{"compound": "tetragonal PbHfO2S", "space_group": "P4/mmm, no. 123", "system": "at 9 gigapascals", "method": "PET-OMat-S (machine-learned potential)", "lowest optical phonon at the zone centre (negative if imaginary) [cm⁻¹]": -182.0}
{"compound": "HfTaSe4", "system": "sheet, +2% uniaxial strain in its plane, at right angles to a shortest lattice vector, other dimensions held", "method": "DFT (PBEsol)", "work function [eV]": 4.93}
{"compound": "wurtzite AlP", "space_group": "P63mc, no. 186", "system": "+2% uniaxial deformation along [11-20]", "method": "DFT (PBEsol)", "energy relative to the unstrained cell [meV/atom]": 3.021, "uniaxial stress, positive in tension [GPa]": 2.352}
{"compound": "half-Heusler MgAgSb", "system": "ε_biax = +2.4% in the (001) plane", "measured": "unstrained MgAgSb (I-4c2): volume = 22.27 Å³/atom (diffraction)", "method": "MACE-MPA-0 (machine-learned potential)", "volume [Å³ per atom]": 24.1}
{"compound": "monoclinic Hf3VS8", "space_group": "P2/m, no. 10", "method": "PBE+D3(BJ)", "net magnetic moment [μB per atom]": 0.08}
{"compound": "KO4Cl", "space_group": "F-43m", "measured": "KO4Cl (Pnma): band gap = 6.0 eV (approximate value)", "method": "DFT (PBEsol)", "calculated smallest direct gap [eV]": 5.300}
{"compound": "tetragonal RuPdZnPb", "space_group": "P4mm, no. 99", "method": "r2SCAN+rVV10", "volume [Å³ per atom]": 16.1}
{"compound": "Mo4AlS8", "space_group": "F-43m", "method": "DFT (PBEsol)", "formation energy [eV per atom]": -0.94}